* AlAsO₄ (aluminum orthoarsenate) (C222₁): hybrid DFT (HSE06) formation energy -2.12 eV per atom; vs measured: AlAsO4 (P3121): formation enthalpy -1431.1 kJ/mol, or -2.4721 eV/atom (298.15 K)
* Ag₂Al₅Cu₃ (Cm): DFT (r2SCAN) unit-cell edge length a 12.38 angstrom, b lattice parameter 4.142 angstrom, c-axis lattice parameter 7.220 angstrom, density ρ 5.922 g cm⁻³, mean nearest-neighbour distance 2.497 angstrom, lattice angle β of the conventional cell 124.9 degrees
* Lu₂O₃ (lutetium sesquioxide) (Cmcm), under biaxial strain of -1% in the (010) plane: r2SCAN+rVV10 calculated band-gap energy 2.88 eV; vs measured: unstrained Lu2O3 (cubic, Ia-3): band gap 5.8 eV
* As₂SiZr₆ (P6̄2m): DFT (r2SCAN) formation energy -0.99 eV per atom
* gray antimony (Sb): r2SCAN+D3(BJ) cell volume per atom 30.6 Å³/atom; vs measured: volume 30.21 Å³/atom (299 K, diffraction)
* Y4Ga5Ge (C2/m): PET-MAD-S 1.6 (machine-learned potential) wavenumber of the lowest-lying optical phonon at the Brillouin zone centre (negative if imaginary) 69.00 cm-1
* Ni₃PdPt₂ (P2/m), fixed Co₂PdNi₃ cell: DFT (r2SCAN) calculated band-gap energy 0.00 eV
* Al₃Ru₂ (I4/mmm), [100] axis strained uniaxially by -1.5%: DFT (r2SCAN) cell volume per atom 13.4 Å³/atom